Calculated properties

When neutral Si_Ge in wurtzite SiGe (in the silicon-rich limit, using a cell of 36 atoms) is calculated with DFT (LDA) (remark: doubtful: it includes the strain energy of another functional's geometry), the defect formation energy is 0.05 eV.
We ran DFT (PBEsol) on a (11-20) slab of GaInSbAs [P3m1] (4.4 Å thin film) and found that its electron affinity is 3.72 eV.
When Al6O [R-3m] is calculated with DFT (r2SCAN), the volume is 21.5 Å³/atom.
We ran PBE+D3(BJ) on Mg4H2O5 [P-3m1] and found that its lattice constant a is 3.021 Å and its lattice constant c is 11.89 Å.
When a (11-20) slab of NaYOS [P3m1] (8.5 Å thin film) is calculated with DFT (LDA), the calculated smallest direct gap is 2.901 eV.
We ran rSCAN on a (010) slab of FeAs2 [Pnnm] (11.7 Å thin film) (remark: doubtful) and found that its electron affinity is 5.10 eV.
When SiO2 (P41212) is measured, the volume is 14.36 Å³/atom (301 K, diffraction). We ran Tersoff (force field) on α-cristobalite SiO2 and found that its volume is 15.3 Å³/atom.
We ran DFT (r2SCAN) on a 2D sheet of CrOCl and found that its largest spin moment on one atom is 2.426 μB.
We ran DFT (PBE) on Mg_Au (next to 8 Cu and 4 Pd) in Cu5Au2Pd [P4/mmm] (substituted fraction x = 1/8) and found that its density of states within about 0.4 eV of the Fermi level is 0.296 states/eV per atom.
We ran DFT (PBE) on a (101) slab of beta-Sn [I4_1/amd] (14.2 Å thin film) and found that its density of states within about 0.2 eV of the Fermi level is 0.488 states/eV per atom.
We ran PBE+SOC on a (0001) slab of Sn2Li5 [R-3m] (13.2 Å thin film) (remark: doubtful: it includes the strain energy of another functional's geometry) and found that its surface energy is 0.71 J/m2.
When neutral v_C (site 1 of 2) in CSi2 [P3m1] (in the carbon-rich limit, using a cell of 24 atoms) is calculated with DFT (PBEsol) (remark: doubtful: the cells may differ in a second way, such as a distortion that only some of them made, so their differences needn't come from the stated change), the defect formation energy is 0.83 eV.
We ran DFT (PBE) on Rb2Sb2Al2O7 [P-3m1] and found that its energy of formation is -2.16 eV/atom.
When C_N (next to 3 Mo and 3 W) in Mo2W2TaN5 [P3m1] (substituted fraction x = 1/20) is calculated with r²SCAN+D3(BJ)-ATM, the density of states within about 0.4 eV of the Fermi level is 0.435 states/eV per atom.
We ran DFT (PBEsol) on a (111) slab of L12 MnNi3 (8.1 Å thin film) and found that its mean distance to the nearest neighbour is 2.446 Å, its distance between the film's outermost nuclei is 6.201 Å and its shortest distance between two atoms is 2.440 Å.
We ran DFT (PBEsol) on P_C (next to 4 Mo and 2 W) in MoWC2 [Pmm2] (P doping level: 12.5%) and found that its lattice constant a is 2.867 Å, its lattice constant b is 2.941 Å, its lattice constant c is 5.087 Å, its mean distance from the doped site to its 6 nearest neighbours is 2.305 Å and its change in volume per atom is 4.981 %.
When Ge2N2O [Cmc2_1] is calculated with DFT (LDA), the calculated smallest direct gap is 2.836 eV.
When a (0001) slab of Te-I (4.0 Å thin film) is calculated with PBEsol+D3 (remark: doubtful: it includes the strain energy of another functional's geometry), the surface energy is 0.90 J/m2.
When neutral v_Si (site 6 of 7) in GeSi7C4 [P3m1] (supercell size: 36 atoms) is calculated with optB88-vdW, the density of states within about 0.4 eV of the Fermi level is 0.145 states/eV per atom.
When 1T-TiLiS2 is calculated with PET-OMat-S (machine-learned potential), the energy of formation is -1.44 eV/atom.
We ran rVV10 on FeMnP2Te6 [R3] (remark: doubtful) and found that its energy of formation is 0.03 eV/atom.
In experiments on GaSe (phase not stated), the electron affinity is 3.35 eV. We ran DFT (LDA) on a 2D sheet of ε-GaSe (number of layers: 4) and found that its electron affinity is 4.50 eV.
When neutral v_Se (next to 2 Ge and 1 Sn) in Sn2GeSe6 [C2/m] (27-atom cell, chemical potentials of the pure elements) is calculated with PBE+D3(BJ), the defect formation energy is 0.88 eV.
We ran DFT (PBEsol) on Al2Ga4P3As3 [Cm] and found that its hole mass (harmonic mean over directions) is 0.215 m_e.